Task: estimate the HSE06 hybrid DFT result for Sc4TaS2 (space group Cmcm, orthorhombic).
Answer: energy of formation -0.95 eV per atom

Task: estimate the MACE-MPA-0 (machine-learned potential) result for a neutral Mg-on-Al antisite defect (MgAl) (site 2 of 2) in MgFeRh4Al2 (space group P4/mmm, tetragonal) (relative to the pure elements, supercell of 32 atoms).
Answer: defect formation energy 1.18 eV

Q: What does HSE06 hybrid DFT give for the (100) V5Sn surface (space group Cmmm, orthorhombic) (slab thickness = 4.3 Å)?
A: The density of states within about 0.2 eV of the Fermi level is 0.827 states/eV per atom.

Q: What does r2SCAN+rVV10 give for a neutral Cl-site vacancy (VCl) in PbFCl-type CaFCl (24-atom supercell at +1.2% equibiaxial strain parallel to (001), pure elements as reservoirs)?
A: The defect formation energy is 5.08 eV.

Q: What does HSE06 hybrid DFT give for the (010) In4GaPSb4 surface (space group Cm, monoclinic) (slab thickness = 8.9 Å)?
A: The calculated smallest direct gap is 1.515 eV.

Q: What does MACE-MPA-0 (machine-learned potential) give for SrCa3AgPd3 (space group Pmm2, orthorhombic)?
A: The volume is 23.8 Å³ per atom.

Q: What does HSE06 hybrid DFT give for the (010) KCaBrI2 surface (space group P2_1/m, monoclinic) (slab thickness = 4.6 Å)?
A: The calculated band gap is 5.21 eV.

Task: estimate the r2SCAN meta-GGA result for the (110) surface of RhCo (space group I41/amd) (5.1 Å film).
Answer: mean distance to the nearest neighbour 2.495 Å, distance between the film's outermost nuclei 3.628 Å and shortest distance between two atoms 2.469 Å

Q: What does MACE-MPA-0 (machine-learned potential) give for Pt6Al5In3Si (space group R3, rhombohedral)?
A: The energy of formation is -0.70 eV per atom.

Task: estimate the DFT (PBEsol) result for Mn3Co2Ge3 (space group P6_3/mcm, hexagonal).
Answer: energy of formation -0.15 eV per atom

Q: What does HSE06+D3(BJ) give for a B atom occupying a Se lattice site (BSe) (site 1 of 2) in epsilon-GaSe (1-in-16 replacement)?
A: The calculated widest gap near the Fermi level is 1.053 eV, the calculated gap between filled and empty levels is 0.000 eV and the largest spin moment on one atom is 0.054 μB.
In experiments on undoped GaSe (P-6m2), the band gap is 2.0 eV (300 K).

Task: estimate the r2SCAN meta-GGA result for Cu2InSb (space group Pmc2_1, orthorhombic) (remark: doubtful: it relaxed to a cell whose proportions differ from the given one's by over 8%).
Answer: volume 19.2 Å³ per atom

Q: What does r2SCAN+rVV10 give for a Pb atom occupying a Sb lattice site (Pb_Sb) in Zr6VSb2 (space group P31m, trigonal) (1-in-6 replacement)?
A: The density of states within about 0.4 eV of the Fermi level is 0.812 states/eV per atom.

Task: estimate the r2SCAN meta-GGA result for a Ga atom occupying an Al lattice site (GaAl) in CrCuAl (space group P4/nmm, tetragonal) (1-in-8 replacement).
Answer: substitution energy 0.39 eV

Q: What does HSE12s give for a neutral Hf-on-Zr antisite in Hf2ZrAgN (space group P4/mmm) (30-atom cell)?
A: The density of states within about 0.4 eV of the Fermi level is 0.384 states/eV per atom.

Q: What does DFT (PBEsol) give for Au substituting for Cu (next to 6 Ag and 6 Cu) in Ag2Cu7 (space group R-3) (1 in 28)?
A: The substitution energy is 0.02 eV.

Task: estimate the DFT (PBEsol) result for a Ru atom occupying a Mn lattice site (RuMn) in Heusler Co2MnGa (space group Fm-3m, cubic) (1-in-8 replacement).
Answer: density of states within about 0.4 eV of the Fermi level 0.664 states/eV per atom, spin polarisation near the Fermi level 47.76 %, net spin moment of the cell 33.45 μB and largest spin moment on one atom 2.707 μB

Q: What does DFT (PBEsol) give for Al substituting for Zn (site 1 of 5) in HgZn5S3Te3 (space group P3m1) (1 in 15) (remark: doubtful)?
A: The net spin moment of the cell is 0.334 μB and the largest spin moment on one atom is 0.031 μB.

Task: estimate the r2SCAN meta-GGA result for an In atom occupying an Al lattice site (InAl) in TiSi2-type RuAl2 (1-in-32 replacement).
Answer: calculated gap between filled and empty levels 0.151 eV

Q: What does DFT (PBEsol) give for the (100) TiTaSb surface (space group I4/mmm, tetragonal) (slab thickness = 6.0 Å)?
A: The work function is 4.31 eV.

Task: estimate the vdW-DF3-opt1 result for a neutral Te-site vacancy (VTe) (site 4 of 4) in Cd3ZnTe4 (space group Pmc2_1, orthorhombic) (relative to the pure elements, supercell of 32 atoms) (remark: doubtful: it includes the strain energy of another functional's geometry).
Answer: defect formation energy 2.58 eV

Task: estimate the DFT (PBEsol) result for a neutral Pd vacancy (10-fold site) in TiPd5Sb (space group P4/mmm) (28-atom cell, from the pure elements).
Answer: defect formation energy 1.61 eV

Q: What does HSE06 hybrid DFT give for Rb2AlGaSe3S (space group P1, triclinic)?
A: The energy of mixing from Rb2Al2Se3S and Rb2Ga2Se3S in the P1 structure is 1.395 meV/atom.

Task: estimate the DFT (PBEsol) result for the (100) Y4SiAs2Se surface (space group I-4m2, tetragonal) (slab thickness = 5.7 Å).
Answer: work function 3.79 eV